When Ti2RuZn in P4/mmm, #123 (-2% uniaxial strain along [001]) is calculated with r2SCAN, the unit cell dimension a is 3.107 Å, the c is 6.094 Å, the mass density is 7.401 g/cm³, the average nearest-neighbor distance is 2.663 Å, the shortest bond length from Zn to its first coordination sphere is 2.695 Å and the longest center-to-vertex distance in the Zn coordination polyhedron is 2.695 Å.

We ran HSE06 on ScInS2 in R-3m (-1% biaxial strain in the (0001) plane) and found that its unit cell dimension a is 3.717 Å, its c is 22.50 Å, its mass density is 4.143 g/cm³, its average nearest-neighbor distance is 2.727 Å, its shortest bond length from S to its first coordination sphere is 2.585 Å and its longest center-to-vertex distance in the S coordination polyhedron is 2.585 Å.

When FrAgCu2Se2 in C2/m, #12 is calculated with r2SCAN, the unit cell dimension a is 9.945 Å, the b-axis lattice constant is 5.345 Å, the c is 7.277 Å, the mass density is 5.290 g/cm³, the average nearest-neighbor distance is 2.562 Å and the lattice angle β of the conventional cell is 91.34 degrees.

When Zr2Pt2PbSn in R3m, #160 is calculated with r2SCAN, the unit cell dimension a is 4.538 Å, the c is 22.27 Å, the mass density is 11.27 g/cm³, the average nearest-neighbor distance is 2.756 Å and the average distance from Pb to its 4 nearest neighbors is 2.804 Å.

When Mg2CdZnO4 in R3m, #160 (+3% uniaxial strain along [0001]) is calculated with PBEsol, the unit cell dimension a is 3.043 Å, the c is 31.42 Å, the mass density is 5.742 g/cm³, the average nearest-neighbor distance is 2.159 Å, the shortest bond length from O to its first coordination sphere is 2.118 Å and the longest center-to-vertex distance in the O coordination polyhedron is 2.346 Å.

We ran r2SCAN on CsRb4Cl5 in Immm, #71 and found that its unit cell dimension a is 4.723 Å, its b-axis lattice constant is 6.712 Å, its c is 23.71 Å, its mass density is 2.881 g/cm³ and its average nearest-neighbor distance is 3.307 Å.

When CsRbH4N2 in Pm, #6 (+1.5% biaxial strain in the (001) plane) is calculated with r2SCAN, the unit cell dimension a is 5.074 Å, the b-axis lattice constant is 4.160 Å, the c is 6.530 Å, the mass density is 3.063 g/cm³, the average nearest-neighbor distance is 1.521 Å and the shortest bond length from H to its first coordination sphere is 1.024 Å.

We ran HSE06 on Hf2N2Se in P63/mmc, #194 and found that its unit cell dimension a is 3.615 Å, its c is 13.17 Å, its mass density is 10.34 g/cm³, its average nearest-neighbor distance is 2.282 Å, its shortest bond length from N to its first coordination sphere is 2.129 Å and its longest center-to-vertex distance in the N coordination polyhedron is 2.160 Å.

When K2BaSrI6 in R3 is calculated with r2SCAN, the unit cell dimension a is 8.751 Å, the c is 22.90 Å, the mass density is 3.492 g/cm³, the average nearest-neighbor distance is 3.354 Å and the average distance from K to its 6 nearest neighbors is 3.559 Å.

We ran r2SCAN on famatinite Cu3SbS4 in I-42m, #121 and found that its unit cell dimension a is 5.370 Å, its c is 10.74 Å, its mass density is 4.723 g/cm³ and its average nearest-neighbor distance is 2.307 Å. When Cu3SbS4 (I-42m) is measured, a = 5.38 Å (X-ray powder photographs) and the density is 4.687 g/cm³ (famatinite, 299 K, X-ray density).

We ran r2SCAN on TiSi3C4 in Amm2, #38 (-1% biaxial strain in the (001) plane) and found that its unit cell dimension a is 3.101 Å, its b-axis lattice constant is 6.252 Å, its c is 8.995 Å, its mass density is 3.431 g/cm³, its average nearest-neighbor distance is 1.896 Å and its shortest bond length from C to its first coordination sphere is 1.865 Å.

We ran r2SCAN on KNaTeBr6 in P312, #149 and found that its unit cell dimension a is 7.363 Å, its c is 7.017 Å, its mass density is 3.373 g/cm³, its average nearest-neighbor distance is 2.816 Å and its average distance from Br to its 3 nearest neighbors is 2.992 Å.

We ran r2SCAN on 2H-YCuO2 in P63/mmc, #194 (-0.5% biaxial strain in the (0001) plane) and found that its unit cell dimension a is 3.515 Å, its c is 11.37 Å, its mass density is 5.036 g/cm³, its average nearest-neighbor distance is 1.926 Å, its shortest bond length from O to its first coordination sphere is 1.809 Å and its longest center-to-vertex distance in the O coordination polyhedron is 1.809 Å. As measured, unstrained YCuO2 (P63/mmc) has a = 3.522, c = 11.42 Å (powder).

We ran HSE06 on cubic cuprous nitride (+3% uniaxial strain along [111]) and found that its unit cell dimension a is 3.827 Å, its mass density is 6.072 g/cm³, its average nearest-neighbor distance is 1.913 Å, its shortest bond length from N to its first coordination sphere is 1.913 Å, its longest center-to-vertex distance in the N coordination polyhedron is 1.913 Å and its avg. transverse strain εT is -1.200 %. In the lab, unstrained Cu3N (D0_9, Pm-3m) shows a density of 5.84 g/cm³. In the lab, unstrained Cu3N (anti-ReO3, Pm-3m) shows a = 3.817 Å.

We ran r2SCAN on In2Ga2As3Sb in P3m1, #156 (+1% biaxial strain in the (0001) plane) and found that its unit cell dimension a is 4.271 Å, its c is 13.99 Å, its mass density is 5.377 g/cm³, its average nearest-neighbor distance is 2.561 Å, its shortest bond length from As to its first coordination sphere is 2.474 Å and its longest center-to-vertex distance in the As coordination polyhedron is 2.634 Å.

When InGa3P3Sb in R3m (+1% biaxial strain in the (0001) plane) is calculated with r2SCAN, the unit cell dimension a is 4.096 Å, the c is 39.72 Å, the mass density is 4.649 g/cm³, the average nearest-neighbor distance is 2.433 Å, the shortest bond length from Sb to its first coordination sphere is 2.569 Å and the longest center-to-vertex distance in the Sb coordination polyhedron is 2.645 Å.

We ran r²SCAN+rVV10 on Pb3SnS4 in Amm2 (+1.6% biaxial strain in the (001) plane) and found that its unit cell dimension a is 8.540 Å, its b-axis lattice constant is 4.179 Å, its c is 11.62 Å, its mass density is 6.955 g/cm³, its average nearest-neighbor distance is 2.646 Å and its shortest bond length from Pb to its first coordination sphere is 2.661 Å.

We ran PBEsol on GaAlP2 in R3m, #160 and found that its unit cell dimension a is 3.838 Å, its c is 19.32 Å, its mass density is 3.206 g/cm³ and its average nearest-neighbor distance is 2.295 Å.

When Al4As3Sb in Pmm2, #25 (at 4.5 GPa) is calculated with r2SCAN, the unit cell dimension a is 4.025 Å, the b-axis lattice constant is 8.062 Å, the c is 5.685 Å, the mass density is 4.091 g/cm³, the average nearest-neighbor distance is 2.441 Å and the shortest bond length from Sb to its first coordination sphere is 2.575 Å.

We ran r2SCAN on EuGe2-type barium silicide (-1.6% uniaxial strain along [11-20]) and found that its unit cell dimension a is 4.057 Å, its c is 5.395 Å, its mass density is 4.224 g/cm³, its average nearest-neighbor distance is 2.719 Å, its shortest bond length from Ba to its first coordination sphere is 3.309 Å and its longest center-to-vertex distance in the Ba coordination polyhedron is 3.316 Å. In experiments on BaSi2 (high-pressure form, EuGe2 type, P-3m1), a = 4.047, c = 5.33 Å (X-ray diffraction) and the density is 4.26 g/cm³.

When Al2AsSb in R3m (+0.5% uniaxial strain along [11-20]) is calculated with r2SCAN, the unit cell dimension a is 4.193 Å, the c is 20.58 Å, the mass density is 3.973 g/cm³, the average nearest-neighbor distance is 2.519 Å, the shortest bond length from As to its first coordination sphere is 2.465 Å and the longest center-to-vertex distance in the As coordination polyhedron is 2.537 Å.

We ran HSE06 on Sc3InAl2N6 in Pmmm, #47 and found that its unit cell dimension a is 3.084 Å, its b-axis lattice constant is 4.422 Å, its c is 9.340 Å, its mass density is 5.054 g/cm³ and its average nearest-neighbor distance is 2.140 Å.

When HfZrTiS6 in P3m1, #156 (+1.5% uniaxial strain along [11-20]) is calculated with rVV10, the unit cell dimension a is 3.622 Å, the c is 17.32 Å, the mass density is 4.267 g/cm³ and the avg. transverse strain εT is -0.250 %.

We ran HSE06 on Y2Sc2AlN5 in R3m, #160 (-1% uniaxial strain along [1-100]) and found that its unit cell dimension a is 3.219 Å, its c is 39.48 Å, its mass density is 5.095 g/cm³, its average nearest-neighbor distance is 2.246 Å, its shortest bond length from Sc to its first coordination sphere is 2.242 Å and its longest center-to-vertex distance in the Sc coordination polyhedron is 2.279 Å.